Calculated properties

Crystal & Space group & Functional & Formation enthalpy [eV/atom] & experiment \\
\hline
La$_{2}$TeBr$_{2}$ & R-3m & r²SCAN+rVV10 & -1.95 & - \\
Rh$_{11}$La$_{4}$Ba$_{2}$ & P-3m1 & PBE & -0.48 & - \\
Cu$_{4}$TlSe$_{3}$ & P4/mmm & r²SCAN+rVV10 & -0.23 & - \\
Gd₃CoNi & C2/m, #12 & r2SCAN & -0.14 & - \\
CoFeTi & Imma & r2SCAN & -0.23 & - \\
rock-salt ZrC & - & r2SCAN & -1.00 & formation enthalpy -44.4 kcal/mol (298 K) \\
half-Heusler IrMnSb & - & r2SCAN & -0.39 & - \\
CoTaAs & Pnma & r2SCAN & -0.37 & - \\
rock-salt YSb & Fm-3m & PBE & -1.18 & formation enthalpy -249.3 kJ/mol (powder, high-temperature direct synthesis calorimetry) \\
LiScAu2 & Fm-3m & r²SCAN+rVV10 & -0.69 & - \\
WIr2 & P21/m & LDA & -0.36 & - \\
NiScAs & P-62m & r2SCAN & -1.05 & - \\